We ran PBEsol on the (100) surface of InGa2Sb3 (space group I-4m2) (4.4 Å film) and found that its E_vac − E_CBM is 4.1 eV. When the (010) surface plane of In2GaP2As (space group #44) (8.3 Å film) is calculated with PBEsol+D3, the E_vac − E_CBM is 4.1 eV. We ran PBE0@PBE on a sheet of In2SeS (space group R3m) (2 layers) (remark: doubtful) and found that its E_vac − E_CBM is 4.3 eV. We ran r²SCAN+D3(BJ) on an atomically thin sheet of AlSe (space group #12) (2 layers) and found that its E_vac − E_CBM is 3.4 eV. When the (110) surface plane of zinc-blende GaP (space group #216) (7.8 Å film) is calculated with PBE, the E_vac − E_CBM is 4.1 eV. Measurements on the (110) surface of GaP (F-43m) find an electron affinity of 3.45 eV (single crystal, (110) face, cleaved surface, approximate preliminary value, photoemission). We ran LDA on the (100) surface plane of polar orthorhombic ZrO2 (10.5 Å film) and found that its E_vac − E_CBM is 4.2 eV. In the lab, ZrO2 (phase not stated) shows an electron affinity of 2.5 eV. When the (0001) surface plane of A-type Lu2O3 (space group #164) (17.3 Å film) is calculated with PBE+D3, the E_vac − E_CBM is 2.6 eV. Experiment gives Lu2O3 (Ia-3) an electron affinity of 2 eV. We ran PBE on the (001) surface plane of scheelite-type BiAsO4 (8.9 Å film) and found that its E_vac − E_CBM is 4.7 eV. When the (11-20) surface of CaZn2P2 (space group P-3m1) (8.0 Å film) is calculated with PBEsol, the E_vac − E_CBM is 3.0 eV. When the (11-20) surface of Ge3C (space group R3m) (3.7 Å film) is calculated with PBE, the E_vac − E_CBM is 4.1 eV. We ran SCAN on the (001) surface plane of YNbO4 (space group #13) (5.3 Å film) and found that its E_vac − E_CBM is 3.0 eV. We ran WC on the (110) surface plane of zinc-blende InBi (12.1 Å film) and found that its E_vac − E_CBM is 3.9 eV. We ran WC on the (11-20) surface plane of wurtzite InSb (4.6 Å film) and found that its E_vac − E_CBM is 3.5 eV. In experiments on InSb (F-43m), the electron affinity is 4.59 eV. We ran PBEsol on the (100) surface plane of KLaHf2O6 (space group #44) (11.7 Å film) and found that its E_vac − E_CBM is 2.2 eV. We ran PBE+D3 on the (010) surface of Hg3O2Cl2 (space group P21/c) (10.6 Å film) (remark: doubtful: the cells may differ in a second way, such as a distortion that only some of them made, so their differences needn't come from the stated change) and found that its E_vac − E_CBM is 5.2 eV. When an atomically thin sheet of In4Ga2TeSe5 (space group #8) (2 layers) is calculated with r²SCAN+rVV10 (remark: doubtful), the E_vac − E_CBM is 4.4 eV. We ran MS2 on the (11-20) surface plane of Ga4AlAs5 (space group #8) (4.0 Å film) and found that its E_vac − E_CBM is 3.7 eV. We ran PBEsol on the (11-20) surface plane of CsAsF6 (space group #148) (11.1 Å film) and found that its E_vac − E_CBM is 4.4 eV. We ran PBEsol+D3(BJ) on the (11-20) surface plane of MgSiAs2 (space group #156) (8.0 Å film) and found that its E_vac − E_CBM is 4.3 eV. We ran HSE06 on a sheet of BN (space group P-6m2) (3 layers) and found that its E_vac − E_CBM is 0.8 eV. When BN (cubic, F-43m) is measured, the electron affinity is -0.3 eV. We ran HSE06@PBE on the (10-10) surface plane of hexagonal CdTe (15.9 Å film) and found that its E_vac − E_CBM is 3.8 eV. In experiments on CdTe (F-43m), the electron affinity is 4.28 eV (p-type). When the (100) surface of GaNO4 (space group I-4) (4.5 Å film) is calculated with LDA, the E_vac − E_CBM is 4.9 eV. When a sheet of HfSnS4 (space group P2/m) (2 layers) is calculated with rev-vdW-DF2, the E_vac − E_CBM is 6.5 eV. When the (010) surface plane of TiO2 (space group #62) (7.5 Å film) is calculated with HSE03, the E_vac − E_CBM is 4.2 eV. In experiments on TiO2 (phase not stated), the electron affinity is 3.9 eV.